Simulation summary

PET-OMat-S (machine-learned potential) run on Co2Si-type Ni2Ge finished: volume per atom = 11.9 Å^3/atom
DFT (PBE) run on pyrite-type AuSb2 finished: DOS within ~0.4 eV of EF = 0.426 states/eV per atom
DFT (PBEsol) run on Pt2TeSSe2, ultrathin sheet (remark: doubtful) finished: EA = 4.23 eV
DFT (PBEsol) run on delta-WN (P-6m2) finished: volume per atom = 10.1 Å^3/atom; vs measured: volume = 10.23 Å³/atom (diffraction)
DFT (LDA) run on AlCu (R-3m), (11-20) facet, d_slab = 8.2 Å finished: work function φ = 4.61 eV
DFT (r2SCAN) run on GdCo2Ni3 (Cmmm) (remark: not the ground state) finished: magnetic moment per atom = 1.92 μB per atom
DFT (PBEsol) run on B2NP (R3m), (11-20) surface, 7.2 Å film finished: surface formation energy = 0.73 J m⁻²
DFT (PBE) run on In2AlAs3 (I-4m2), neutral vacant In site (Va_{In}), 30-atom cell, chemical potentials of the pure elements finished: ΔEf = 3.33 eV
DFT (PBEsol) run on orthorhombic Ag3Sn, (100) facet, d_slab = 4.8 Å (remark: doubtful: the k-mesh, or the interpolation on it, may be too coarse) finished: DOS within ~0.2 eV of EF = 0.471 states/eV per atom
AM05 run on TiAl2 (Cmmm) finished: DOS within ~0.2 eV of EF = 0.435 states/eV per atom
DFT (PBE) run on filled skutterudite SrFe4Sb12, Ru dopant on a Fe site (Ru_{Fe}), 12.5% Ru-doped (remark: doubtful) finished: DOS within ~0.4 eV of EF = 0.513 states/eV per atom, spin polarization near the Fermi level = -60.56 %
DFT (PBE) run on Ga5P2As3 (Imm2), (100) surface, 7.9 Å film (remark: doubtful: it includes the strain energy of another functional's geometry) finished: surface formation energy = 0.66 J m⁻²
PET-OMat-S (machine-learned potential) run on Ru2HgSi (P4/mmm) finished: elastic constant C44 = 65.01 GPa, ν_VRH = 0.326, longitudinal wave velocity of the polycrystalline aggregate = 4.678 km/s, polycrystalline transverse sound velocity = 2.378 km/s, Debye temperature ΘD from the average sound velocity = 321.1 K
DFT (PBEsol) run on AlBSb2 (P-4m2) finished: volume per atom = 23.3 Å^3/atom
DFT (PBE) run on cubic AlF3, Mg dopant on an Al site (Mg_{Al}), substituted fraction x = 1/8 (remark: doubtful) finished: cell spin magnetic moment = 0.318 μB, maximum spin magnetic moment on a single atom = 0.022 μB
DFT (PBEsol) run on PdNiGe (Pmn2_1), (100) facet, d_slab = 5.9 Å finished: average nearest-neighbour interatomic distance = 2.403 Å, geometric slab thickness excluding atomic radii = 4.368 Å, shortest nearest-neighbor distance = 2.333 Å